{"compound": "orthorhombic silicon diselenide", "method": "r2SCANh", "cell volume per atom [Å³/atom]": 30.6, "measured": "volume 28.25 Å³/atom (diffraction)"}
{"compound": "CuMnO2", "space_group": "C2/m, no. 12", "method": "PBE0", "cell volume per atom [Å³/atom]": 11.6, "measured": "volume 11.38 Å³/atom (diffraction)"}
{"compound": "filled skutterudite CeOs4P12", "method": "HSE06+D3", "cell volume per atom [Å³/atom]": 14.8}
{"compound": "lawsonite (CaAl2Si2O7(OH)2·H2O)", "space_group": "Cmcm, no. 63", "method": "HSEsol", "cell volume per atom [Å³/atom]": 8.7, "measured": "volume 8.90 Å³/atom (diffraction)"}
{"compound": "Pb2VO2(SeO3)2Cl", "space_group": "P2_1, no. 4", "method": "HSE06", "cell volume per atom [Å³/atom]": 16.4, "measured": "volume 15.75 Å³/atom (293 K, diffraction)"}
{"compound": "Ca10Ge16B6O51", "space_group": "Pba2, no. 32", "method": "HSEsol", "cell volume per atom [Å³/atom]": 11.1}
{"compound": "alpha-potassium ytterbium tungstate", "method": "optB88-vdW", "cell volume per atom [Å³/atom]": 13.1}
{"compound": "PbB4O7", "space_group": "Pmn21", "method": "revTPSS", "cell volume per atom [Å³/atom]": 8.6, "measured": "volume 8.58 Å³/atom (293 K, diffraction)"}
{"compound": "cubic ceria", "method": "revTPSS", "cell volume per atom [Å³/atom]": 13.4, "measured": "volume 13.18 Å³/atom (298 K, diffraction)"}
{"compound": "grossular (Ca3Al2Si3O12)", "method": "revPBE", "cell volume per atom [Å³/atom]": 10.9, "measured": "volume 10.41 Å³/atom (348 K, diffraction)"}
{"compound": "hexagonal erbium disilicide", "method": "B3LYP", "cell volume per atom [Å³/atom]": 19.3}
{"compound": "ErPt2 Laves phase", "method": "BEEF-vdW", "cell volume per atom [Å³/atom]": 19.0, "measured": "volume 18.11 Å³/atom (diffraction)"}
{"compound": "AlOCl", "space_group": "Pmmn", "method": "revPBE+D3", "cell volume per atom [Å³/atom]": 14.8, "measured": "volume 16.71 Å³/atom (diffraction)"}
{"compound": "AlB2-type zirconium diboride", "method": "vdW-DF3-opt2", "cell volume per atom [Å³/atom]": 10.2, "measured": "volume 10.18 Å³/atom (diffraction)"}
{"compound": "manganese orthosilicate (Mn2SiO4)", "space_group": "Pnma, no. 62", "method": "r2SCAN0", "cell volume per atom [Å³/atom]": 11.4, "measured": "volume 11.61 Å³/atom (diffraction)"}
{"compound": "L12 LaPd3", "space_group": "Pm-3m", "method": "vdW-DF3-opt2", "cell volume per atom [Å³/atom]": 18.4, "measured": "volume 18.89 Å³/atom (diffraction)"}
{"compound": "Ti5Si3", "space_group": "P63/mcm", "method": "HSE06", "cell volume per atom [Å³/atom]": 15.2, "measured": "volume 15.57 Å³/atom (diffraction)"}
{"compound": "spinel zinc cobaltite", "method": "rev-vdW-DF2", "cell volume per atom [Å³/atom]": 9.5}
{"compound": "AuCu3-type LuPd3", "method": "LDA", "cell volume per atom [Å³/atom]": 15.7, "measured": "volume 16.43 Å³/atom (diffraction)"}
{"compound": "boron carbide (B4C)", "space_group": "Cm, no. 8", "method": "BEEF-vdW", "cell volume per atom [Å³/atom]": 7.3}
{"compound": "Na2SO3", "space_group": "P-3", "method": "SCAN", "cell volume per atom [Å³/atom]": 12.7, "measured": "volume 13.10 Å³/atom (diffraction)"}
{"compound": "cubic sodium tungstate", "method": "B3LYP", "cell volume per atom [Å³/atom]": 13.9, "measured": "volume 13.59 Å³/atom (298 K, diffraction)"}
{"compound": "pentaniobium trisilicide (Nb5Si3)", "space_group": "I4/mcm, no. 140", "method": "AM05", "cell volume per atom [Å³/atom]": 15.8, "measured": "volume 15.91 Å³/atom (diffraction)"}
{"compound": "perovskite potassium cobalt fluoride", "method": "LAK", "cell volume per atom [Å³/atom]": 13.5, "measured": "volume 13.49 Å³/atom (diffraction)"}